Simulation summary

## AlSb (R-3m)
PBE results
cell volume per atom: 23.1 A^3/atom
expt.: AlSb (F-43m): volume 28.86 Å³/atom (diffraction)

## ClKS4 (F-43m), at a pressure of 4.5 GPa
PBE results
cell volume per atom: 29.1 A^3/atom

## CTeZr2 (P63/mmc)
r²SCAN results
cell volume per atom: 18.3 A^3/atom

## BN2Sc (C2/m)
PBE results
cell volume per atom: 9.5 A^3/atom

## ordered Sn0.5Si0.5C (P3m1), (0001) plane strained biaxially by +1.2%
PBE results
cell volume per atom: 13.7 A^3/atom

## orthorhombic perovskite F3MgNa
PBEsol results
cell volume per atom: 11.2 A^3/atom
expt.: volume 11.31 Å³/atom (diffraction)

## wurtzite SiGe (P63mc)
Tersoff (force field) results
cell volume per atom: 21.3 A^3/atom

## Li4O6TaY (C2), under uniaxial strain of +0.8% in the [100] direction
PBEsol results
cell volume per atom: 10.2 A^3/atom